First-principles data

Crystal  Space group  System  Method  Result  measured
AlBN2  Pmc21  +2% uniaxial strain along [100]  GGA-PBEsol  unit cell dimension a 2.873 angstrom; unit-cell edge length b 4.999 angstrom; c-axis length 4.541 angstrom; calculated density 3.351 g/cm³; mean NN distance 1.663 angstrom; min. Al–1NN distance 1.850 angstrom  -
Sn2V2Te5  P-3m1  -  rVV10  volume per atom 30 A^3/atom  -
WMoSi4  P2, monoclinic  -0.8% biaxial strain in the (001) plane  GGA-PBE  calculated energy band gap 0.0 eV  -
6H-perovskite Ba3Ir2CoO9  -  -  PBE+U  magnetization M 0.0 Bohr magnetons per atom  -
Pb5S3Te2  R-3m, rhombohedral  -1.6% biaxial strain in the (0001) plane  GGA-PBEsol  unit cell dimension a 4.255 angstrom; c-axis length 53.83 angstrom; calculated density 8.187 g/cm³; mean NN distance 3.000 angstrom; min. Te–1NN distance 3.176 angstrom; maximum first-shell Te–neighbour separation r_max 3.179 angstrom  -
Sr2CaMoO6  Fm-3m, cubic  -  GW (G0W0 from PBE)  calculated energy band gap 3.4 eV  Sr2CaMoO6 (P21/c): band gap = 2.7 eV (powder, diffuse reflectance)
InAlAsSb  R3m, rhombohedral  -2.4% biaxial strain in the (0001) plane  GGA-PBE  unit cell dimension a 4.291 angstrom; c-axis length 21.69 angstrom; calculated density 4.876 g/cm³; mean NN distance 2.564 angstrom; min. Al–1NN distance 2.475 angstrom; maximum first-shell Al–neighbour separation r_max 2.654 angstrom  -
Hf2Zr5N7  C2/m, monoclinic  -2.4% biaxial strain in the (010) plane  PET-OMat-S (machine-learned potential)  volume per atom 12 A^3/atom  -